LDA+U+SOC gives CsLiMnTe<sub>2</sub> [I-4m2, #119] (+1.6% biaxial (001) strain at constant perpendicular cell length) (remark: not the ground state) a maximum local spin moment of 4.531 μB and a maximum absolute m<sub>orb</sub> over all atomic sites of 0.017 μB. r2SCAN meta-GGA predicts that F<sub>6</sub>MnZn [R-3, #148] has a maximum local spin moment of 2.578 μB. rVV10 gives C<sub>2</sub>CoN<sub>2</sub>S<sub>2</sub> [C2/m, #12] (external pressure of 1.5 GPa) a maximum local spin moment of 0.776 μB. In experiments on C2CoN2S2 (C2/m) at ambient pressure, the ordered moment is 3.018 μB (for Co, 1.5 K, powder neutron diffraction). DFT (PBEsol) gives BaSrLaRuO6 [R3] (remark: not the ground state) a maximum local spin moment of 1.671 μB. DFT-LDA gives GdHO [P4/nmm, #129] a maximum local spin moment of 6.886 μB. HLE16 gives LiFeO2 [P2/c] a maximum local spin moment of 3.906 μB. Experiment gives LiFeO2 (tetragonal, I41/amd) an ordered moment of 4.5 μB (for Fe, 77 K). vdW-DF-cx gives H<sub>6</sub>MnNa<sub>3</sub> [R-3, #148] a maximum local spin moment of 1.946 μB. rVV10 gives Cd2MnI5Cl [Cm] (-1.5% uniaxial strain along [100]) a maximum local spin moment of 4.381 μB, a strain-induced change in total energy of 0.828 meV per atom and a uniaxial tensile stress (negative in compression) of -0.518 GPa. HSE06 hybrid DFT predicts that Ba<sub>2</sub>LaO<sub>6</sub>Ru [R-3, #148] (+1% [0001] uniaxial strain) (remark: not the ground state) has a maximum local spin moment of 1.888 μB, a strain-induced change in total energy of 0.500 meV per atom and a uniaxial tensile stress (negative in compression) of 0.997 GPa. Measurements on unstrained Ba2LaO6Ru (P-1) find an ordered moment of 1.96 μB (powder, for Ru, neutron diffraction). WC gives CuGeF6 [P-1] (-1.5% biaxial strain in the (001) plane, other dimensions held) a maximum local spin moment of 0.721 μB. r²SCAN+rVV10 predicts that ilmenite NiTiO3 [R-3] (+3% uniaxial strain along [1-100]) (remark: not the ground state) has a maximum local spin moment of 1.654 μB, a strain-induced change in total energy of 6.687 meV per atom and a uniaxial tensile stress (negative in compression) of 7.216 GPa. In experiments on unstrained NiTiO3 (ilmenite, R-3), the ordered moment is 2.25 μB (for Ni). LDA+U gives Ba<sub>2</sub>FeO<sub>6</sub>Sb [Fm-3m, #225] (remark: not the ground state) a maximum local spin moment of 4.156 μB. DFT-LDA predicts that MgVI4 [P2/m] has a maximum local spin moment of 2.537 μB. TASK gives AuFeI<sub>4</sub> [I-4, #82] (remark: not the ground state) a maximum local spin moment of 3.842 μB. HSE06 hybrid DFT predicts that gadolinium orthogallate [R-3c, #167] (at the lattice parameters of GdAlO<sub>3</sub>) has a maximum local spin moment of 6.919 μB. WC predicts that CuNbPd<sub>2</sub> [P4/mmm, #123] (remark: doubtful: a missing or small moment may come from starting with too little spin, or none) has a maximum local spin moment of 0.000 μB. r²SCAN+D3(BJ) predicts that Re<sub>3</sub>S<sub>3</sub>SeTe<sub>2</sub> [Cm, #8] has a maximum local spin moment of 0.472 μB. optB88-vdW+U predicts that manganese monotelluride [Cmc2<sub>1</sub>, #36] (+0.8% [100] uniaxial strain) has a maximum local spin moment of 4.535 μB, a strain-induced change in total energy of 0.171 meV per atom and a uniaxial tensile stress (negative in compression) of 0.238 GPa. Experimentally, unstrained MnTe (NiAs type, P63/mmc) has an ordered moment of 5 μB (for Mn). r2SCAN meta-GGA gives NiRhF6 [R-3] a maximum local spin moment of 1.806 μB. r2SCAN meta-GGA gives CaF2-type chromium(IV) oxide a maximum local spin moment of 2.045 μB. HSE06 hybrid DFT predicts that FeKLu<sub>2</sub>O<sub>6</sub> [R-3, #148] has a maximum local spin moment of 2.857 μB. DFT (PBEsol) predicts that GdAlO3 [R-3c] has a maximum local spin moment of 6.866 μB. In experiments on GdAlO3 (Pnma), the ordered moment is 6.1 μB (for Gd, below 0.83 of the Néel temperature, neutron diffraction). optB86b-vdW gives Br<sub>4</sub>Cl<sub>2</sub>Li<sub>2</sub>Re [P-1, #2] (remark: not the ground state) a maximum local spin moment of 2.330 μB. rVV10 predicts that Cl<sub>4</sub>Co<sub>4</sub>OS<sub>3</sub> [P3m1, #156] (at the lattice parameters of Ir<sub>4</sub>S<sub>3</sub>OCl<sub>4</sub>) has a maximum local spin moment of 0.172 μB.